{"compound": "CdI2-type VTe2", "method": "LDA", "magnetic moment per atom [μB/atom]": 0.2}
{"compound": "tetragonal IrAsO4", "space_group": "I41md, no. 109", "method": "PBEsol+SOC", "magnetic moment per atom [μB/atom]": 0.0}
{"compound": "orthorhombic Ru2Ni2Co", "space_group": "Immm, no. 71", "method": "LDA", "magnetic moment per atom [μB/atom]": 0.2}
{"compound": "tetragonal Ca2MnSeO6", "space_group": "I4/m, no. 87", "method": "GGA-PBEsol", "remark": "not the ground state", "magnetic moment per atom [μB/atom]": 0.3}
{"compound": "orthorhombic ordered Mn2FeSi1.5Ge1.5", "space_group": "Imm2, no. 44", "method": "HSE06", "magnetic moment per atom [μB/atom]": 1.5}
{"compound": "tetragonal Ti4WCu3", "space_group": "P4/mmm, no. 123", "system": "on the lattice of Ti4WZn3", "method": "TPSS", "magnetic moment per atom [μB/atom]": 0.3}
{"compound": "cubic PtMn", "space_group": "Pm-3m, no. 221", "system": "on the lattice of NiMn", "method": "GGA-PBEsol", "magnetic moment per atom [μB/atom]": 1.8}
{"compound": "tetragonal NiRhCo8", "space_group": "P4/m, no. 83", "method": "HSE06", "remark": "doubtful: the cells may be in different spin or electronic states, so their differences needn't come from the stated change", "magnetic moment per atom [μB/atom]": 1.8}
{"compound": "CaFe2Al3", "space_group": "P4/mmm", "system": "+2.25% shear strain between [110] and [001]", "method": "GGA-PBEsol", "remark": "doubtful: it relaxed to a cell whose proportions differ from the given one's by over 8%", "magnetic moment per atom [μB/atom]": 0.2}
{"compound": "tetragonal NiZn3", "space_group": "I4/mmm, no. 139", "system": "on the lattice of NiAu3", "method": "r²SCAN", "magnetic moment per atom [μB/atom]": 0.0}
{"compound": "monoclinic VSi3C4", "space_group": "Cm, no. 8", "method": "r²SCAN", "magnetic moment per atom [μB/atom]": 0.1}
{"compound": "trigonal Ca2CoO3", "space_group": "P-3m1, no. 164", "method": "GGA-PBEsol", "magnetic moment per atom [μB/atom]": 0.5}
{"compound": "LiFeHf2O6", "space_group": "R3", "system": "on the lattice of LiFeTi2O6", "method": "PBEsol+SOC", "magnetic moment per atom [μB/atom]": 0.1}
{"compound": "tetragonal MgMnNi4Au2N2", "space_group": "I4/mmm, no. 139", "method": "vdW-DF-cx", "remark": "not the ground state", "magnetic moment per atom [μB/atom]": 0.4}
{"compound": "monoclinic AgMnO2", "space_group": "C2/m, no. 12", "method": "TPSS", "remark": "not the ground state", "magnetic moment per atom [μB/atom]": 1.0}
{"compound": "cubic MnCo2Sn", "space_group": "Fm-3m, no. 225", "system": "+3% uniaxial strain along [110]", "experimental value": "unstrained MnCo2Sn (Fm-3m): saturation moment per atom 1.24 μB (low temperature compared to Tc, SQUID magnetometry)", "method": "r²SCAN", "magnetic moment per atom [μB/atom]": 1.3}
{"compound": "Hf2CrMn3", "space_group": "R-3m", "system": "-1.5% uniaxial strain along [1-100]", "method": "r2SCAN+rVV10", "remark": "doubtful", "magnetic moment per atom [μB/atom]": 0.6}
{"compound": "Zr2VMn", "space_group": "R-3m", "system": "on the lattice of Zr2VW", "method": "r²SCAN", "magnetic moment per atom [μB/atom]": 0.8}
{"compound": "TiPdNiGa", "space_group": "F-43m", "system": "on the lattice of TiPdNiAl", "method": "r²SCAN", "magnetic moment per atom [μB/atom]": 0.0}
{"compound": "ZrV2S4Se2", "space_group": "P-3m1", "system": "-2.25% biaxial strain in the (0001) plane", "method": "rVV10+SOC", "magnetic moment per atom [μB/atom]": 0.2}
{"compound": "Sr4MnCuO6", "space_group": "C2/m", "method": "OFR2", "magnetic moment per atom [μB/atom]": 0.3}
{"compound": "cubic Mg2NiAu", "space_group": "Fm-3m, no. 225", "system": "on the lattice of Mg2NiCu", "method": "vdW-DF2", "magnetic moment per atom [μB/atom]": 0.0}
{"compound": "tetragonal CuAgMnSbS4", "space_group": "I-4, no. 82", "method": "HSE06", "magnetic moment per atom [μB/atom]": 0.5}
{"compound": "cubic Mn2CoAl", "space_group": "F-43m, no. 216", "system": "+4.5% shear strain between [110] and [001]", "experimental value": "unstrained Mn2CoAl (F-43m): saturation moment per atom 0.515 μB (polycrystal, 5 K, SQUID VSM magnetisation)", "method": "r2SCAN+rVV10", "remark": "doubtful: the run may have ended in a false, metastable or unconverged electronic or spin state", "magnetic moment per atom [μB/atom]": 2.0}